| Compound | Space group | System | Functional | Result | experimental value |
|---|---|---|---|---|---|
| NiAs-type MoN | P63/mmc | at 10 GPa | PET-OMat-S (machine-learned potential) | volume 9.8 Å^3/atom | MoN (P63mc) at ambient pressure: volume 10.01 Å³/atom (diffraction) |
| YScIn2N4 | R-3m | uniaxial strain ε = -3% along [11-20] | PBEsol0 | calculated smallest direct gap 3.565 eV | - |
| AgBiPCl | - | sheet, -1% biaxial strain in its plane | HSEsol | calculated VBM–CBM gap 0.86 eV | - |
| Ga2AlN3 | Immm | - | DFT (PBEsol) | shear modulus (VRH average) 168.7 GPa; polycrystalline Young's modulus (Hill) 410.9 GPa; ν_VRH 0.218; longitudinal sound velocity vl (polycrystalline) 8.565 km/s; transverse sound velocity vt of the polycrystalline aggregate 5.143 km/s | - |
| zinc-blende gallium antimonide | - | - | DFT (PBE) | shear modulus (VRH average) 28.85 GPa; polycrystalline Young's modulus (Hill) 71.25 GPa; elastic stiffness c11 72.24 GPa; elastic stiffness c12 31.01 GPa; elastic stiffness c44 36.14 GPa | shear modulus 34.2 GPa (isotropic average of measured elastic constants), Young's modulus 85 GPa (polycrystal, 298 K), C11 88.42 GPa (zincblende, 298 K), C12 40.33 GPa (298 K, ultrasonic wave velocities), C44 43.2 GPa (zinc blende, 300 K) |
| BaSb2 | P2_1/m | uniaxial strain ε = -1.2% along [001] | DFT (PBEsol) | volume 33.9 Å^3/atom | - |
| MnNbC2 | Amm2 | - | PW91 | D(E) averaged from about 0.2 eV below to about 0.2 eV above EF 0.512 states/eV per atom; mean Fermi velocity ⟨vF⟩ 3.660 10⁵ m/s; electron spin polarization in an energy window around EF -30.28 %; maximum atom-resolved spin moment 1.020 Bohr magnetons | - |
| CuS (copper monosulfide) | P4_2/mmc | uniaxial strain ε = +0.8% along [100] | MACE-MPA-0 (machine-learned potential) | volume 18.1 Å^3/atom | unstrained CuS (P63/mmc): volume 17.01 Å³/atom (diffraction) |
| SnGeSSe3 | P3m1 | -2.4% (0001) biaxial strain | PBE+D3(BJ) | volume 22.7 Å^3/atom | - |
| Sr4As2O | I4/mmm | - | SevenNet-0 (machine-learned potential) | K0 42 GPa | - |
| 2H-silicon carbide | - | -1% (0001) biaxial strain | HSE06@PBE | calculated smallest direct gap 5.217 eV | unstrained SiC (cubic, F-43m): smallest direct gap 6.0 eV (300 K) |
| Mg2SnSiO6 | R3 | - | DFT (PBE) | average electron effective mass 0.36 m₀ | - |
| MnGe4Se2Te3 | I4mm | - | SevenNet-l3i5 (machine-learned potential) | volume 25.2 Å^3/atom | - |
| Pb2MgS2Se | P-3m1 | +2% (0001) biaxial strain | r2SCAN+rVV10 | total energy per atom referenced to zero strain 5.367 meV atom⁻¹; avg. in-plane stress (+ = tension) 1.792 GPa | - |
| In3AlAs4 | Pmm2 | keeping the In3AlP4 lattice | DFT (PBE) | average distance from each atom to its closest neighbor 2.484 Å; average of the 4 shortest interatomic distances from the As site 2.531 Å | - |
| InAuSb2 | P3m1 | - | PET-OMat-S (machine-learned potential) | frequency of the lowest Γ-point optical mode (negative values denote imaginary frequencies) 38.24 cm^-1 | - |
| Ru7Si4 | P-6m2 | - | PW91 | D(E) averaged from about 0.4 eV below to about 0.4 eV above EF 0.999 states/eV per atom | - |
| WNbCo6 | P4/mmm | +1.2% biaxial strain in the (001) plane | DFT (r2SCAN) | calculated VBM–CBM gap 0.00 eV | - |
| scheelite-type hafnium germanate | - | at 5 GPa | PBE0@PBE | calculated smallest direct gap 7.296 eV | - |
| Ga2NCl | P-6m2 | at 8 GPa | rev-vdW-DF2 | volume 16.7 Å^3/atom | - |
| PtSi4 | P4/nbm | uniaxial strain ε = -1.5% along [100] | MACE-MPA-0 (machine-learned potential) | volume 15.2 Å^3/atom | - |
| t-hafnia | - | -1% (001) biaxial strain | DFT (PBE) | total energy per atom referenced to zero strain 4.262 meV atom⁻¹; avg. in-plane stress (+ = tension) -5.894 GPa | - |
| α-quartz silicon dioxide | P3_221 | -1.6% (0001) biaxial strain | DFT (LDA) | strain perpendicular to the (0001) plane 0.364 % | - |
| Cu | Fm-3m | - | AM05 | D(E) averaged from about 0.2 eV below to about 0.2 eV above EF 0.309 states/eV per atom; mean Fermi velocity ⟨vF⟩ 10.72 10⁵ m/s | - |